r²SCAN run on Na6OTe2 in P-3m1, neutral Na vacancy, 27-atom cell (remark: doubtful: the moment doesn't fit the electron count, so bands are partly filled on this k-mesh) finished: total spin moment ms of the cell = 0.889 μ_B, maximum spin magnetic moment on a single atom = 0.225 μ_B
PBEsol+DMFT run on MgMn2F6 (10-11) surface in No. 148, 9.2 Å film finished: computed energy band gap = 6.93 eV
r²SCAN run on Co2PtNi3 (0 1 0) surface in No. 38, 5.1 Å film (remark: doubtful: the cells may differ in a second way, such as a distortion that only some of them made, so their differences needn't come from the stated change) finished: specific surface energy = 2.25 J m⁻²
PBEsol run on BaPd2P in I41/amd, Zn substituting for Pd, 1 in 16 finished: N(E) within ~0.4 eV of EF = 0.323 states/eV per atom
rVV10 run on SnPtS2Se2 in No. 8 finished: computed energy band gap = 0.20 eV
TASK run on SrSnO3 in No. 167, Ag atom occupying a Sr lattice site, 25% Ag (remark: doubtful: the cells may differ in a second way, such as a distortion that only some of them made, so their differences needn't come from the stated change) finished: computed widest band gap in the vicinity of the Fermi level = 2.052 eV, computed energy gap between occupied and unoccupied states = 0.671 eV; vs experiment: undoped SrSnO3 (Pnma): band gap 4.1 eV
PBEsol run on Ta6VFe in I4/mmm, neutral Ta-on-Fe antisite, 32-atom cell, from the pure elements finished: formation energy E_f = 0.71 eV
optPBE-vdW run on Ir4Zn3Si in No. 139, neutral Ir-on-Zn antisite (14-fold site), 32-atom cell finished: N(E) within ~0.4 eV of EF = 0.350 states/eV per atom
r²SCAN run on ScIrGa (10-10) surface in No. 189, 18.2 Å film finished: work function φ = 3.49 eV
PBEsol run on CaSb (10-10) surface in No. 194, 8.2 Å film (remark: doubtful: the cells may differ in a second way, such as a distortion that only some of them made, so their differences needn't come from the stated change) finished: specific surface energy = 0.52 J m⁻²
PBEsol run on Y3Ag2In (1 0 1) surface in No. 123, 10.3 Å film finished: N(E) within ~0.2 eV of EF = 1.122 states/eV per atom
r²SCAN run on Cr3Ni5 in No. 65 (remark: doubtful) finished: N(E) within ~0.4 eV of EF = 1.052 states/eV per atom, spin polarization near the Fermi level = 20.08 %, maximum spin magnetic moment on a single atom = 2.668 μ_B